{"formula": "Mg2LiNi", "sg": "P4/mmm", "xc": "LDA", "remark": "without LO-TO splitting", "top zone-centre optical mode [1/cm]": 432}
{"formula": "rhombohedral In₄Au₂Cu", "sg": "R3̄m", "xc": "r2SCAN", "remark": "without LO-TO splitting", "top zone-centre optical mode [1/cm]": 211}
{"formula": "hexagonal Ir₃Pd₃GeSi₂", "sg": "P6̄", "xc": "PBEsol", "remark": "without LO-TO splitting", "top zone-centre optical mode [1/cm]": 396}
{"formula": "Sc4SnO8", "sg": "C2/m", "case": "on the lattice of Ga4SnO8", "xc": "r2SCAN", "remark": "without LO-TO splitting", "top zone-centre optical mode [1/cm]": 773}
{"formula": "orthorhombic MgSrSi", "sg": "Pnma", "xc": "PET-OMAD-S (machine-learned potential)", "remark": "without LO-TO splitting", "top zone-centre optical mode [1/cm]": 272}
{"formula": "Ca2Au3Si", "sg": "R-3m", "xc": "PBEsol", "remark": "without LO-TO splitting", "top zone-centre optical mode [1/cm]": 247}
{"formula": "orthorhombic SnGeSi", "sg": "Imm2", "xc": "r2SCAN", "remark": "without LO-TO splitting", "top zone-centre optical mode [1/cm]": 420}
{"formula": "monoclinic Sn₄Mg₂NaKO₁₀F₂", "sg": "C2/m", "xc": "r2SCAN", "remark": "without LO-TO splitting", "top zone-centre optical mode [1/cm]": 773}
{"formula": "hexagonal palladium monotelluride", "case": "biaxially strained by +2.4% in the (101̄0) plane, cell otherwise fixed", "xc": "r2SCAN", "remark": "without LO-TO splitting", "top zone-centre optical mode [1/cm]": 142}
{"formula": "tetragonal Ru₃Nb₂Ca", "sg": "P4/mmm", "xc": "PBEsol", "remark": "without LO-TO splitting", "top zone-centre optical mode [1/cm]": 260}
{"formula": "cubic PtZrGe", "sg": "F4̄3m", "xc": "PET-OMat-S (machine-learned potential)", "remark": "without LO-TO splitting", "top zone-centre optical mode [1/cm]": 201}
{"formula": "rhombohedral Al₄InP₅", "sg": "R3m", "xc": "Hartree-Fock", "remark": "without LO-TO splitting", "top zone-centre optical mode [1/cm]": 508}
{"formula": "α-cobalt metal", "sg": "P6₃/mmc", "case": "+1.5% [11̄00]/[0001] shear strain", "xc": "HSE06", "remark": "doubtful: it relaxed to a cell whose proportions differ from the given one's by over 8%; without LO-TO splitting", "top zone-centre optical mode [1/cm]": 41}
{"formula": "trigonal Ir₂RuSi₂", "sg": "P3̄m1", "xc": "HSE06", "remark": "without LO-TO splitting", "top zone-centre optical mode [1/cm]": 388}
{"formula": "rhombohedral RhInTe₂", "sg": "R3̄m", "xc": "PBEsol", "remark": "without LO-TO splitting", "top zone-centre optical mode [1/cm]": 192}
{"formula": "tetragonal GaAu₅Sb", "sg": "P4/mmm", "xc": "MACE-MPA-0 (machine-learned potential)", "remark": "without LO-TO splitting", "top zone-centre optical mode [1/cm]": 169}
{"formula": "hexagonal Al₃CoRh₂Ti₃", "sg": "P6̄2m", "xc": "MACE-MPA-0 (machine-learned potential)", "remark": "without LO-TO splitting", "top zone-centre optical mode [1/cm]": 318}
{"formula": "cubic Ag₅Sr", "sg": "F4̄3m", "case": "at the lattice parameters of CaAg₅", "xc": "r2SCAN", "remark": "without LO-TO splitting", "top zone-centre optical mode [1/cm]": 238}
{"formula": "orthorhombic HgAg₂GeSe₂Te₂", "sg": "Fmm2", "case": "-1.5% strain applied along the [100] axis", "xc": "r2SCAN", "remark": "without LO-TO splitting", "top zone-centre optical mode [1/cm]": 244}
{"formula": "Ti2Ru3Ga", "sg": "P4/mmm", "xc": "PBEsol", "remark": "without LO-TO splitting", "top zone-centre optical mode [1/cm]": 348}
{"formula": "monoclinic TaNi₂PO₇", "sg": "Cm", "xc": "r2SCAN", "remark": "not the ground state; without LO-TO splitting", "top zone-centre optical mode [1/cm]": 1107}
{"formula": "trigonal Si₇Ge₉", "sg": "P3m1", "case": "+2.4% strain along [0001], no Poisson relaxation", "xc": "Tersoff (force field)", "remark": "without LO-TO splitting", "top zone-centre optical mode [1/cm]": 489}
{"formula": "InTaO4", "sg": "I41/a", "xc": "r2SCAN", "remark": "without LO-TO splitting", "top zone-centre optical mode [1/cm]": 798, "experiment": "InTaO4 (P2/c): highest zone-centre phonon 829 cm⁻¹ (powder, Raman scattering)"}
{"formula": "Ti3Co", "sg": "Immm", "case": "+4.5% shear strain between [100] and [001]", "xc": "PBEsol", "remark": "without LO-TO splitting", "top zone-centre optical mode [1/cm]": 313}
{"formula": "tetragonal Au₂MgSiSe₄", "sg": "I4̄2m", "xc": "BEEF-vdW", "remark": "without LO-TO splitting", "top zone-centre optical mode [1/cm]": 372}
{"formula": "tetragonal HfCs₂BrI₅", "sg": "I4mm", "xc": "PET-MAD-S 1.6 (machine-learned potential)", "remark": "without LO-TO splitting", "top zone-centre optical mode [1/cm]": 190}
{"formula": "rhombohedral Pb₈S₃Se₄Te", "sg": "R3m", "xc": "r2SCAN", "remark": "without LO-TO splitting", "top zone-centre optical mode [1/cm]": 219}
{"formula": "ScIn2AlN4", "sg": "C2/m", "xc": "r2SCAN", "remark": "without LO-TO splitting", "top zone-centre optical mode [1/cm]": 641}
{"formula": "tetragonal Zn₂Ru₂CaB", "sg": "P4/mmm", "xc": "HISS", "remark": "without LO-TO splitting", "top zone-centre optical mode [1/cm]": 525}
{"formula": "stannite-type CdCu₂GeTe₄", "xc": "MACE-MPA-0+D3(BJ) (machine-learned potential)", "remark": "without LO-TO splitting", "top zone-centre optical mode [1/cm]": 214}
{"formula": "trigonal WMoNaK₃O₈", "sg": "P3m1", "case": "+1% strain applied along the [112̄0] axis", "xc": "MACE-MPA-0 (machine-learned potential)", "remark": "doubtful: the cells may differ in a second way, such as a distortion that only some of them made, so their differences needn't come from the stated change; without LO-TO splitting", "top zone-centre optical mode [1/cm]": 878}
{"formula": "tetragonal Al₅NiRu₄", "sg": "P4/mmm", "xc": "PBEsol", "remark": "without LO-TO splitting", "top zone-centre optical mode [1/cm]": 362}